Computed values

GGA-PBEsol run on orthorhombic La3CoGa10 (Immm) finished: net spin moment = 0.00 μB per atom
HSE run on Rb2NaMnF6 (I4/mmm) finished: calculated smallest direct gap = 3.62 eV, calculated E_g (with SOC) = 3.56 eV
r²SCAN+rVV10 run on half-Heusler ZrPdSn finished: volumetric mass density = 8.26 g/cm^3, decomposition energy (negative if stable) = -143 meV/atom, cohesive energy (E_coh) = 5.50 eV atom⁻¹; vs expt.: density 8.32 g/cm³ (AgAsMg type, powder, X-ray density)
r²SCAN run on cubic MgPt2 (Fd-3m), (110) slab finished: surface energy per unit area = 1.28 J/m^2
HSE06, on the structure from r²SCAN+rVV10, of the electrons alone, at long wavelengths run on chalcopyrite CuAlTe2 finished: optical birefringence from the HSE06 hybrid functional = 0.002, refractive index n (HSE06) = 2.793; vs expt.: refractive index 3.3 (chalcopyrite)
r²SCAN run on hexagonal SrCuGe (P-6m2) finished: shear modulus = 27 GPa, E = 71 GPa
r²SCAN+rVV10 run on CaPb3Se4 (Pm-3m) finished: shear modulus = 31 GPa, E = 77 GPa
linear response in r²SCAN run on Sc2Ru12P7 (P-6) finished: electron-phonon coupling strength = 0.46
AMSET without the carriers' screening of phonons (r²SCAN's bands fitted to HSE06's, with spin-orbit coupling) run on orthorhombic Cd2ZnSe3 (Imm2) finished: fraction of electron scattering due to polar phonons in the pure crystal at 900 K = 96 %, n-type power factor anisotropy at 900 K (AMSET, best-axis peak over worst-axis value at the same doping) = 1.0, AMSET-calculated best-axis power factor (PF) at 900 K, maximized over electron concentration = 4.9 μW/(cm K²), electrical conductivity at an electron concentration of 10¹⁹ cm⁻³ and 900 K (AMSET) = 127 S/cm, electron mobility at n = 10¹⁹ cm⁻³ and 900 K (AMSET) = 79 cm2/V·s
Boltzmann equation in the hybrid HSE06 run on KAuSe (Cmcm), temperature: 300 finished: avg. phonon linewidth/frequency (300 K, BTE, HSE06) = 8.17 %
r²SCAN run on trigonal Ba3MgTa2O9 (P-3m1) finished: bulk modulus B = 146 GPa
r²SCAN+rVV10 run on trigonal BiTeI (P3m1) finished: E_f = -0.41 eV atom⁻¹; vs expt.: formation enthalpy -82.58 kJ/mol (298 K, EMF data of Aliev and Babanly 2008)